Within PET-MAD-S 1.6+D3(BJ) (machine-learned potential), Na8SF6 (R-3, No. 148) is found to have a lowest ω_opt(Γ) (< 0 if imaginary) of 68.11 1/cm.

Within SCAN+rVV10, C14H12F12I2N2 (P-1, No. 2) (external pressure of 2 GPa) is found to have a calculated energy gap of 4.1 eV.

Ti3Si4C7 (R3m, No. 160) was studied in WC, where its directionally averaged hole effective mass (harmonic mean) equals 0.780 m_0.

Ca3Hf2S7 (I4/mmm, No. 139) was studied in LAK (remark: doubtful: it includes the strain energy of another functional's geometry), where its E_f equals -1.9 eV/atom.

Na2InBiI6 (R3, No. 146) ((0001) plane strained biaxially by -1%) was studied in CHGNet 0.3.0 (machine-learned potential), where its volume equals 43 Å³/atom.

BaIn2O4 (R-3m) was studied in r2SCAN+D3(BJ), where its CBM effective mass equals 0.41 m_0.

Within GGA-PBEsol, Ag4Sn (R-3m, No. 166) is found to have a volume of 18 Å³/atom.

W2Mo2STe7 (P3m1, No. 156) was studied in vdW-DF3-opt2 (remark: doubtful: the gap is so narrow that the bands may be crossed or inverted), where its calculated smallest direct gap equals 0.296 eV.

A freestanding sheet of Mo2S2SeTe (under an in-plane biaxial strain of +1.6%) was studied in GGA-PBEsol, where its calculated smallest direct gap equals 1.331 eV.

SrMnTeO6 (P312, No. 149) was studied in GGA-PBEsol, where its volume equals 13 Å³/atom.

Within DFT-LDA, NiAs-type ScTe (P63/mmc) is found to have a density of states within about 0.2 eV of the Fermi energy of 0.791 states/eV per atom.

Rb2Cu2STe (Amm2, No. 38) was studied in vdW-DF2, where its calculated smallest direct gap equals 1.612 eV.

Within OFR2, D8m W5Si3 (external pressure of 12 GPa) is found to have a density of states within about 0.4 eV of the Fermi energy of 0.533 states/eV per atom.

Ba5Hg (C2/m, No. 12) was studied in PET-OMat-S (machine-learned potential), where its lowest ω_opt(Γ) (< 0 if imaginary) equals 19.81 1/cm.

Within DFT-LDA, TaMoCo5Pt (P4/mmm, No. 123) is found to have a calculated energy gap of 0.0 eV.

Within r2SCAN meta-GGA, ScAgCr2O8 (I-4m2, No. 119) (external pressure of 12 GPa) is found to have a CBM effective mass of 1.31 m_0.

Within PET-OMat-S (machine-learned potential), TiRuO3 (R-3m, No. 166) is found to have a volume of 11 Å³/atom.

Within PBE0, 3C-SiC (F-43m, No. 216) ((111) plane strained biaxially by +2%) is found to have a calculated smallest direct gap of 6.341 eV. In the lab, unstrained SiC (3C, F-43m) shows a smallest direct gap of 6.0 eV (298 K).

NiCu3Al3 (R3m, No. 160) was studied in r2SCAN meta-GGA, where its density of states within about 0.2 eV of the Fermi energy equals 0.380 states/eV per atom.

Ga2S2Te (I41md, No. 109) ((110) plane strained biaxially by -3%) was studied in HSE06 hybrid DFT, where its volume equals 25 Å³/atom.

NaBiS2 (I41/amd) (-0.5% uniaxial strain along [110]) was studied in MACE-MPA-0 (machine-learned potential), where its E_strain equals 0.131 meV atom⁻¹ and its uniaxial stress σ (positive in tension) equals -0.349 GPa.

Within GGA-PBEsol, NaLaTi2O6 (P4/mmm, No. 123) (uniaxial strain ε = -0.8% along [110]) is found to have an E_strain of 0.611 meV atom⁻¹ and a uniaxial stress σ (positive in tension) of -2.103 GPa.

Within PET-OMat-S (machine-learned potential), Ni2AgCu5 (Pmm2) (-2% uniaxial strain along [100]) is found to have a volume of 12 Å³/atom.

Sn2CdO3 (Pmn21, No. 31) was studied in r2SCAN+D3(BJ), where its directionally averaged hole effective mass (harmonic mean) equals 0.440 m_0.

Within GGA-PBEsol, Hf2Ag2ZnF14 (C2/m, No. 12) (remark: doubtful: the gap is so narrow that the bands may be inverted) is found to have a directionally averaged hole effective mass (harmonic mean) of 1.884 m_0.

Within r2SCAN meta-GGA, Co4AgAl5 (P4/mmm) is found to have a volume of 12 Å³/atom.

Within mBEEF, Cd4HgTe2Se3 (Cm) (remark: doubtful: it includes the strain energy of another functional's geometry) is found to have an E_f of -0.5 eV/atom.

Within DFT-LDA, ReCl6 (P-31m, No. 162) is found to have a total magnetic moment per atom of 0.0 μ_B/atom.

La4GeAsSe2 (P2/m, No. 10) was studied in PET-OMat-S (machine-learned potential), where its lowest ω_opt(Γ) (< 0 if imaginary) equals 73.50 1/cm.

Within r2SCAN meta-GGA, Fe4N3 (I4/mmm, No. 139) (FM state) (remark: doubtful: it includes the strain energy of another functional's geometry) is found to have an E_f of 0.2 eV/atom.

Mn4CoPtNi4 (P4/m) (+3% biaxial strain in the (001) plane, other dimensions held) was studied in HSE06 hybrid DFT (remark: not the ground state), where its total magnetic moment per atom equals 2.1 μ_B/atom.

Within HSE06 hybrid DFT, M'-YTaO4 (P2/c) is found to have a calculated energy gap of 5.8 eV. As measured, it has an optical gap of 5.1 eV (at an unstated temperature, from absorption and luminescence, on a powder).